Crystal	Space group	Case	experiment	Method	Remark	Result
Ca3AsBrCl2	P4/mmm	-	-	vdW-DF2	-	directionally averaged hole effective mass (harmonic mean) 0.408 mₑ; G_Hill 24.41 GPa; VRH Young's modulus 60.13 GPa; second-order elastic constant C11 82.09 GPa; second-order elastic constant C12 12.68 GPa
GaAl5P5As	No. 8	+2% biaxial strain in the (001) plane, other dimensions held	-	PBEsol	-	calculated smallest valence-to-conduction band gap at the same k-point 1.712 eV
Al3BAs4	No. 160	-	-	PBEsol	-	calculated smallest valence-to-conduction band gap at the same k-point 0.366 eV
ScIn2AlN4	I-4	-	-	PBEsol	-	static dielectric constant κ 11.6
LiNbO3-type ZnGeO3	-	+1.8% shear strain between [1-100] and [11-20]	-	MACE-MPA-0 (machine-learned potential)	-	strain energy 1.004 meV per atom; τ 1.796 GPa
Cd4S2SeTe	No. 12	-	-	r²SCAN+SOC	doubtful: it includes the strain energy of another functional's geometry	formation energy from the elements -0.60 eV/atom
Hf4AuSnN2	P-6m2	-	-	HSE06	-	density of electronic states g(E) within roughly 0.2 eV on either side of the Fermi level 0.297 states/eV per atom
Ta3Nb3As3Sb2P	No. 5	-	-	PBEsol	-	formation energy from the elements -0.49 eV/atom
SiSn	No. 51	-	-	r²SCAN	-	atomic volume 26.9 Å3/atom
Sr2CdBi2	No. 36	-	-	r²SCAN	-	formation energy from the elements -0.89 eV/atom
Co2Ni2GePb	P4mm	-	-	MACE-MPA-0 (machine-learned potential)	doubtful: the cell is unstable against strain in DFT	second-order elastic constant C11 142.6 GPa; second-order elastic constant C12 103.1 GPa; second-order elastic constant C13 112.0 GPa; second-order elastic constant C33 139.7 GPa; second-order elastic constant C44 -53.14 GPa
NbCu5	Cmmm	-	-	HSE06	-	calculated energy band gap 0.00 eV
MgPd2Cu	No. 123	-	-	PBEsol	-	formation energy from the elements -0.44 eV/atom
InAl2SbAs2	Immm	-	-	PBEsol+SOC	-	calculated energy band gap 0.00 eV
InGaAs2	No. 8	+0.75% biaxial strain in the (001) plane	-	PBEsol	without LO-TO splitting	top zone-centre optical mode 246 cm-1
HfPd	No. 11	-	-	vdW-DF2	-	density of electronic states g(E) within roughly 0.2 eV on either side of the Fermi level 0.735 states/eV per atom; average v_F 2.852 10⁵ m/s
AlGaTe5	No. 82	-	-	PBEsol+D3(BJ)-ATM	-	calculated energy band gap 0.93 eV
NaLiCdO2	P3m1	-1.5% biaxial strain in the (11-20) plane	-	MACE-MPA-0 (machine-learned potential)	-	strain energy 2.178 meV per atom; mean in-plane normal stress in the tension-positive convention -1.837 GPa
RbPbIrH6	No. 216	-	-	SevenNet-0 (machine-learned potential)	doubtful: the cell is unstable against strain in DFT	second-order elastic constant C11 37.49 GPa; second-order elastic constant C12 14.16 GPa; second-order elastic constant C44 -94.71 GPa
Au2Bi2O2SSe	P4mm	-	-	r²SCAN	-	directionally averaged hole effective mass (harmonic mean) 0.351 mₑ
CsInBr3	No. 44	-1.5% biaxial strain in the (001) plane	-	r²SCAN	-	cell parameter a 9.187 Å; lattice parameter b 14.56 Å; cell length c 6.571 Å; density 3.682 g/cm3; average nearest-neighbor distance ⟨d_NN⟩ 2.792 Å; shortest Cs–neighbor distance in the first coordination shell 3.622 Å
Rb2AuAgTe2	C2/m	-	-	PET-OMAD-S (machine-learned potential)	-	G_Hill 6.36 GPa; VRH Young's modulus 16.37 GPa; ν_H 0.286; polycrystalline longitudinal sound velocity 2.046 km s⁻¹; isotropic aggregate V_S 1.119 km s⁻¹; Θ_D (elastic) 108.8 K
CoSi2	No. 140	at 6 GPa	-	r²SCAN	-	ΔV/V_0 -2.857 %
trigonal BaSi2	No. 164	-	-	r²SCAN	-	density of electronic states g(E) within roughly 0.2 eV on either side of the Fermi level 0.285 states/eV per atom; average v_F 5.728 10⁵ m/s
BaRa2PbF8	No. 123	-	-	WC	-	CBM effective mass 1.09 mₑ
Sr4CaO5	I4/m	-	-	PBEsol	-	directionally averaged hole effective mass (harmonic mean) 0.828 mₑ; G_Hill 62.13 GPa; VRH Young's modulus 153.5 GPa; second-order elastic constant C11 185.7 GPa; second-order elastic constant C12 55.19 GPa; second-order elastic constant C13 50.31 GPa
ScSi2	No. 191	-	-	r²SCAN-L	-	formation energy from the elements -0.30 eV/atom
BaSr3Te4	P4/mmm	-	-	PBEsol	without LO-TO splitting	top zone-centre optical mode 132 cm-1
spinel CdIn2O4	Fd-3m	+2.4% biaxial strain in the (111) plane	-	PBEsol	-	lowest zone-center optical phonon frequency (negative if imaginary) 81.12 cm-1
A15 Ti3Pt	-	-1% biaxial strain in the (111) plane	unstrained Ti3Pt (Pm-3n): band gap 0 eV (a metal, no gap)	HSEsol+SOC	-	calculated energy band gap 0.00 eV
NaRbBi2Te4	C2	-	-	r²SCAN	-	CBM effective mass 0.40 mₑ
Cd3ZnSe4	No. 8	-	-	MACE-MPA-0 (machine-learned potential)	-	atomic volume 28.5 Å3/atom